First-principles data

Crystal; Space group; expt.; Theory; Atomic volume [Å³ per atom]
ZnAlSbTe; Pmc2_1; -; r²SCAN+rVV10; 28.7
intermetallic RuBi2; Pnnm; -; r²SCAN+rVV10; 23.7
calcium europium beryllium oxide (CaEuBe2O4); I-4; -; r²SCAN; 10.7
TlPb2SbO4; Pmm2; -; r²SCAN+rVV10; 19.4
IrSbI; P2_1/c; -; r²SCAN; 23.5
A-site-ordered perovskite YCu3Cr4O12; -; -; r²SCAN+U; 9.6
nickel aluminum silicide (Ni3Al4Si3); Im-3m; -; r²SCAN; 13.8
intermetallic Sc3Co4Al; I4/mmm; -; PBE; 14.2
ZnSe2·5H2O; P2_1; -; r²SCAN+rVV10; 9.7
SrHg3F8; Pm-3m; -; PBE0; 14.8
sodium calcium yttrium fluoride (NaCaY2F9); P6_3; -; r²SCAN0; 12.3
strontium iron oxide (SrFe2O4); Cmcm; SrFe2O4 (P21/c): volume = 14.32 Å³/atom (diffraction); r²SCAN; 11.4
intermetallic Ti2FeIr4Zn; P4/mmm; -; r²SCAN; 14.1
intermetallic TiTa3Nb3Mo; Pmm2; -; r²SCAN+rVV10; 17.4
intermetallic Sr3Bi2; R-3c; -; r²SCAN+rVV10; 45.5
barium magnesium tungsten oxide (Ba2MgWO6); P-3m1; Ba2MgWO6 (Fm-3m): volume = 13.32 Å³/atom (diffraction); r²SCAN+U; 15.0
rubidium titanium fluoride (Rb4Ti3F12); I4/mmm; -; r²SCAN+U; 16.0
potassium molybdenum selenide (K2Mo3Se7); P321; -; r²SCAN; 26.2
intermetallic Mn3Ru; P4/mmm; -; r²SCAN; 13.9
La2CuSbS5; Ima2; -; r²SCAN+rVV10; 21.3
MgNiP; P213; -; r²SCAN; 15.2
VAs2; Immm; -; r²SCAN+rVV10; 16.1
barium lead fluoride (BaPbF6); R-3m; volume = 15.08 Å³/atom (diffraction); PBE0; 16.1
sodium lithium rhenium oxide (NaLiRe2O8); C2; -; r²SCAN; 13.6